PBEsol+D3 predicts that a sheet of Sn2SSe3 (remark: doubtful) has an ionization potential of 5.87 eV. RPBE predicts that a (010)-oriented surface of monoclinic ordered Ga0.5Al0.5P0.75As0.25 (space group Cm, no. 8) (7.8 Å slab) has an ionization potential of 5.55 eV. PBE+D3(BJ) predicts that a 2D sheet of 3R-MoSSe (space group R3m, no. 160) (3 layers thick) (remark: doubtful) has an ionization potential of 3.93 eV. HSE06@PBE predicts that a 2D sheet of orthorhombic ordered W0.25Mo0.75O3 (space group Amm2, no. 38) (1-layer slab) (remark: doubtful) has an ionization potential of 9.18 eV. vdW-DF-cx predicts that a (010)-oriented surface of orthorhombic titanium orthosilicate (TiSiO4) (space group Cmmm, no. 65) (12.6 Å slab) has an ionization potential of 7.67 eV. PBE gives a (11-20)-oriented surface of trigonal In3PSb2 (space group P3m1, no. 156) (4.5 Å slab) an ionization potential of 4.82 eV. HSE06@PBE predicts that a (110)-oriented surface of orthorhombic ordered AlP0.5As0.5 (space group Pmn2_1, no. 31) (3.4 Å slab) has an ionization potential of 6.22 eV. PBE predicts that the (001) surface of anatase HfO2 (space group I41/amd) (5.3 Å film) has an ionization potential of 5.87 eV. r2SCAN predicts that the (010) surface of ScInN2 (space group Pmmn) (6.9 Å film) has an ionization potential of 4.22 eV. PBEsol predicts that a (100)-oriented surface of orthorhombic zinc silicon nitride (5.2 Å slab) has an ionization potential of 5.60 eV. PBE+D3(BJ) gives a (110)-oriented surface of gallium monophosphide (GaP) (7.7 Å slab) an ionization potential of 5.37 eV. Experiment gives it an ionisation energy of 5.95 eV ((110) face). LDA gives a (11-20)-oriented surface of trigonal ordered Sc0.5Ga0.5N (space group P3m1, no. 156) (10.2 Å slab) an ionization potential of 4.66 eV. PBEsol predicts that a (100)-oriented surface of tetragonal ordered Ga0.2Al0.8P (space group I-4, no. 82) (4.4 Å slab) has an ionization potential of 5.60 eV. HSEsol gives a 2D sheet of rhombohedral SnBiSbTe4 (space group R3m, no. 160) (2 layers thick) (remark: doubtful) an ionization potential of 5.15 eV. PBEsol gives a 2D sheet of ordered HfSnTe0.5S1.5Se2 an ionization potential of 5.89 eV. PBE gives a (110)-oriented surface of chromatite (calcium chromate(VI)) (10.4 Å slab) (remark: doubtful) an ionization potential of 7.47 eV.